Simulation summary

When IrBiTe (P2₁3) is calculated with DD-PBE0+SOC, the calculated band gap Eg is 0.52 eV.
When SrGeF6 (Fm-3m) (+2.4% biaxial strain in the (111) plane) is calculated with HSE06, the calculated band gap Eg is 8.60 eV.
When CuInBr4 (I-4) is calculated with SCAN0, the calculated band gap Eg is 3.53 eV.
We ran PBEsol on NiNb (P2₁/m) and found that its calculated band gap Eg is 0.00 eV.
When Mo₃WN₂ (Pmm2) is calculated with LAK, the calculated band gap Eg is 0.00 eV.
When NbAs (I4₁md) (+2% biaxial strain in the (110) plane, other dimensions held) is calculated with HISS, the calculated band gap Eg is 0.00 eV. In the lab, unstrained NbAs (I41md) shows a band gap of 0 eV (metallic, no gap).
When Cd₃Sc₃Sb₃SeS₂ (Cm) (on the lattice of Cd3Sc3As3SeS2) is calculated with HSE06, the calculated band gap Eg is 0.71 eV.
We ran vdW-DF3-opt2 on CdAl₂S₄ (I4̄) (on the lattice of CdAl2Se4) and found that its calculated band gap Eg is 2.10 eV. As measured, unstrained CdAl2S4 (I-4) has a band gap of 3.94 eV (single crystal, 85 K, transmittance and reflectance).
We ran r2SCAN on Al₅P₄As (I4̄) and found that its calculated band gap Eg is 1.88 eV.
We ran HSE06 on Ga₂AlBN₄ (P4̄2m) and found that its calculated band gap Eg is 4.28 eV.
We ran MS2 on InAl2As2Bi (P3m1) (remark: doubtful: the gap is so narrow that the bands may be crossed or inverted) and found that its calculated band gap Eg is 0.11 eV.
When ScIn₂AlN₄ (R3̄m) (at 2 GPa) is calculated with HSE06, the calculated band gap Eg is 2.97 eV.